Calculated properties

DFT (PBE) run on cubic MoPdSi [F4̄3m, no. 216] finished: magnetization M = 0.63 μB/atom
DFT (PBE) run on tetragonal CaPbAl₄S₈ [P422, no. 89] finished: calculated E_g = 3.18 eV
CHGNet 0.3.0 (machine-learned potential) run on cubic silver(I) sulfide (Ag₂S) [Pn3̄m, no. 224] (remark: without LO-TO splitting) finished: highest Γ-point phonon frequency = 283 cm^-1
r2SCAN meta-GGA run on monoclinic HfTiIr₂Si₄ [Pm, no. 6], -1% uniaxial strain parallel to [010] finished: maximum distance from Hf to its first-shell neighbors = 2.985 angstrom, mean ε_trans = 0.312 %
PET-OMAD-S+D3(BJ) (machine-learned potential) run on BiSbSe2Te [R3m] finished: ΔH_f = -0.24 eV/atom
mBJ run on cubic Pb₂HfTiO₆ [Fm3̄m, no. 225], +1.2% uniaxial strain parallel to [110] (remark: doubtful) finished: average electron effective mass = 1.12 m₀
PET-MAD-S 1.6 (machine-learned potential) run on In2Al5As7 [I-4m2], +3% biaxial strain in the (110) plane finished: mean atomic volume = 25.0 Å³ per atom
r2SCAN+D3(BJ) run on trigonal In₃Ga₄AlTe₈ [P3m1, no. 156] finished: hole eff. mass (directional harmonic avg.) = 0.203 m₀
DFT-LDA run on trigonal Ga₅InSb₆ [P3m1, no. 156] (remark: doubtful: it includes the strain energy of another functional's geometry) finished: ΔH_f = -0.11 eV/atom
DFT (PBEsol) run on monoclinic Ag₂ZnC₄N₄S₄ [C2/c, no. 15], +1.5% uniaxial strain parallel to [100] finished: average electron effective mass = 1.21 m₀
DFT-LDA run on orthorhombic NbW₂MoS₈ [Pmm2, no. 25], +1% biaxial strain parallel to (010) finished: calculated E_g = 0.00 eV
DFT (PBEsol) run on WHfTe₄, 2D form, strained +0.5% along both in-plane axes finished: vacuum work function = 5.08 eV
DFT (PBEsol) run on rhombohedral LaYAl₂O₆ [R32, no. 155] finished: ΔH_f = -3.43 eV/atom
SevenNet-0 (machine-learned potential) run on orthorhombic strontium manganite (SrMnO₃) [C222₁, no. 20] (remark: not the ground state) finished: structural energy difference relative to the P63/mmc form = -6.25 meV/atom
DFT (PBEsol) run on tungsten telluride (WTe₂), 2D form finished: calculated E_g = 1.22 eV
PET-MAD-S 1.6 (machine-learned potential) run on monoclinic Ga₃NPAs [Cm, no. 8] finished: ΔH_f = -0.37 eV/atom
LAK run on MnCo2Ge [Fm-3m] finished: density of states N(E) averaged over approximately E_F ± 0.2 eV = 0.384 states/eV per atom, avg. Fermi velocity v_F = 5.121 10⁵ m/s, spin polarization P close to the Fermi level = 30.81 %, maximum spin magnetic moment on a single atom = 3.319 Bohr magnetons; vs observed: ordered moment 3.61 μB (for Mn, spin moment, neutron scattering)
SevenNet-l3i5 (machine-learned potential) run on rhombohedral LaTi₂BiO₆ [R32, no. 155], -0.8% biaxial strain parallel to (0001) finished: mean atomic volume = 12.3 Å³ per atom
SCAN run on Mn6PtAl2 [P-62m], at 5 GPa (remark: doubtful) finished: density of states N(E) averaged over approximately E_F ± 0.2 eV = 1.033 states/eV per atom
DFT (PBE) run on RbO3Cl [R3m], +1.6% uniaxial strain along [1-100] (remark: doubtful) finished: lattice constant c = 9.049 angstrom; vs observed: unstrained RbO3Cl (R3m): a = 6.092, c = 8.173 Å (diffraction)
DFT (PBEsol) run on cubic AgCo₂Sn [F4̄3m, no. 216] finished: density of states N(E) averaged over approximately E_F ± 0.2 eV = 1.333 states/eV per atom, avg. Fermi velocity v_F = 2.202 10⁵ m/s, spin polarization P close to the Fermi level = -72.95 %, maximum spin magnetic moment on a single atom = 1.644 Bohr magnetons
r2SCAN meta-GGA run on Zr4Al3C6 [P63/mmc], +1% uniaxial strain along [11-20] finished: mean atomic volume = 12.4 Å³ per atom
PBE+D3(BJ) run on monoclinic HfTiS₄ [P2/m, no. 10], under an applied pressure of 4 GPa finished: maximum distance from Ti to its first-shell neighbors = 2.416 angstrom, relative change in volume ΔV/V_0 = -7.615 %
MACE-MPA-0 (machine-learned potential) run on MgZn2O3 [P63mc] finished: mean atomic volume = 12.3 Å³ per atom
DFT (PBEsol) run on Ti2InC [P63/mmc], +1.5% biaxial strain in the (11-20) plane, other dimensions held finished: density of states N(E) averaged over approximately E_F ± 0.2 eV = 0.314 states/eV per atom, ΔE vs. the undeformed cell = 6.516 meV/atom, mean in-plane stress (negative in compression) = 4.743 GPa
r2SCAN meta-GGA run on BaSiCS, sheet, on the lattice of PbSiCS (remark: doubtful: the gap is so narrow that the bands may be crossed or inverted) finished: calculated E_g = 0.14 eV
CHGNet 0.3.0 (machine-learned potential) run on Mn4ZnO8 [C2/m], +1.6% biaxial strain in the (001) plane finished: mean atomic volume = 12.1 Å³ per atom
DFT (PBEsol) run on rhombohedral MgZnO₂ [R3̄m, no. 166], -1.2% biaxial strain parallel to (0001) finished: mean atomic volume = 9.4 Å³ per atom
DFT (PBE) run on galena (lead sulphide) [Fm3̄m, no. 225], -0.5% biaxial strain parallel to (001) finished: ΔE vs. the undeformed cell = 0.610 meV/atom, mean in-plane stress (negative in compression) = -0.708 GPa
MS2 run on Bi₅SbSeTe₈, 2D form, strained +2% along both in-plane axes finished: average electron effective mass = 0.09 m₀
MACE-MPA-0 (machine-learned potential) run on HfZr3O8 [Pmm2], -0.8% uniaxial strain along [010] finished: ΔE vs. the undeformed cell = 0.381 meV/atom, axial stress under uniaxial loading (tensile positive) = -1.319 GPa
DFT (PBEsol) run on rhombohedral Al₂PAs [R3m, no. 160] finished: calculated minimum direct band gap = 2.123 eV